When BaAg(SO4)2 (C2/m, No. 12) is calculated with HSE06, the calculated band gap is 2.23 eV.
When P on S's site in BiW2S4Cl3 (P312) is calculated with r2SCAN+rVV10, against HSE06's band edges, the defect's acceptor level, above the valence-band top is 0.27 eV, the defect's deepest level, from the nearer band edge is 0.27 eV, the peak energy of the acceptor's emission is 1.63 eV and the defect's classical barrier to capture is 7.46 eV.
We ran r2SCAN on BiGaO4 (P2/c) (no spin) and found that its formation energy is -1.36 eV/atom.
We ran r2SCAN+rVV10 on Sc5GeTe4 (I4/m, No. 87) and found that its volume is 24.4 Å³/atom.
We ran r2SCAN on W2NiPt3 (Cm, No. 8) and found that its magnetic moment is 0.00 μB/atom.
When FeGa (R-3m, No. 166) is calculated with r2SCAN, the bulk modulus is 129 GPa.
We ran r2SCAN on SiN (Pbca, No. 61) and found that its formation energy is -0.97 eV/atom.
We ran r2SCAN on Sc4Ir3Hg3 (P4/mmm, No. 123) and found that its magnetic moment is 0.00 μB/atom.
We ran r2SCAN on DyOCl (R-3m, No. 166) and found that its bulk modulus is 29 GPa.
We ran r2SCAN on MgScCrS4 (Imma) and found that its formation energy is -1.63 eV/atom.
When NiBi (Pmma) is calculated with r2SCAN+rVV10, the density is 11.37 g/cm³, the energy above competing phases is 52 meV/atom, the cohesive energy is 3.68 eV/atom and the states at Fermi level is 0.69 per eV per atom.
When ThGeTe (I4/mmm) is calculated with r2SCAN, the bulk modulus is 78 GPa.
When Na4O(OH)2 (I4/mmm, No. 139) is calculated with r2SCAN+rVV10, the bulk modulus is 19 GPa.
We ran r2SCAN+D4 on CuScI4 (C2/m, No. 12) and found that its density is 4.99 g/cm³ and its energy above competing phases is 35 meV/atom.
We ran r2SCAN on Zr8N9 (P-3m1) and found that its density is 6.76 g/cm³, its cohesive energy is 6.99 eV/atom and its states at Fermi level is 0.226 per eV per atom.
When Ba2MnO3I (P4/nmm, No. 129) is calculated with r2SCAN+rVV10 (remark: the magnetic order is undecided), the magnetic moment is 0.57 μB/atom.
We ran r2SCAN on TiMnCo2Sb2 (I-42d, No. 122) and found that its bulk modulus is 128 GPa.
We ran r2SCAN+rVV10 on YTiSbO6 (P312, No. 149) and found that its calculated band gap is 3.39 eV.
We ran r2SCAN on the (110) surface of CoScCrO4 (P4122, No. 91) and found that its surface energy is 1.49 J/m2.
We ran r2SCAN+rVV10 on Th2ScBi2Se (P-3m1) and found that its volume is 28.8 Å³/atom.
We ran r2SCAN on the (211) surface of Sc2B3C (Pmma) and found that its surface energy is 2.36 J/m2.
We ran r2SCAN+U+rVV10 on CuV2O6 (P-1, No. 2) and found that its formation energy is -1.94 eV/atom.
When LiSr5GdMg5O12 (P21) is calculated with r2SCAN, the volume is 13.0 Å³/atom.
When Al4Cr10O21 (R3, No. 146) is calculated with HSE06 (remark: the magnetic order is undecided), the magnetic moment is 0.00 μB/atom.
When Cr at infinite dilution in HfW7 (Im-3m, No. 229) is calculated with PBEsol, the heat of solution of Cr on W's site is 0.40 eV, the heat of solution of Cr on W's site at saturation is 0.40 eV and the change of volume by one atom of Cr on W's site is -3.6 Å³.
When alpha-Zr (P63/mmc) is calculated with r2SCAN, the density is 6.45 g/cm³, the energy above competing phases is 12 meV/atom, the cohesive energy is 5.68 eV/atom and the states at Fermi level is 0.76 per eV per atom. Experiment gives it a density of 6.44 g/cm³ (298 K) and a cohesive energy of 6.25 eV per atom (hexagonal).
When EuSc22HfTe12S24 (Pmm2, No. 25) is calculated with r2SCANh (remark: the magnetic order is undecided), the magnetic moment is 0.12 μB/atom.
We ran r2SCAN+rVV10 on CePa3C4 (P4/mmm, No. 123) and found that its formation energy is -0.48 eV/atom.
We ran PBEsol on Ti2Al3 (C2/m) and found that its formation energy is -0.39 eV/atom.
When the (320) surface of Ti7Ta2O7N2 (Amm2, No. 38) is calculated with r2SCAN, the work function is 3.61 eV.
We ran r2SCAN+rVV10 on Ba2As (P-3m1, No. 164) and found that its volume is 52.7 Å³/atom. Experiment gives Ba2As (I4/mmm) a volume of 38.07 Å³/atom (diffraction).
When a hydrogen interstitial in Nb2TeSe3I4 (P-1, No. 2) is calculated with the study of a defect (r2SCAN+rVV10, against HSE06's band edges), the defect's formation energy in mid-gap, under the growth that favours it is 1.64 eV and the formation energy of interstitial H⁺ at the valence-band top is 1.45 eV.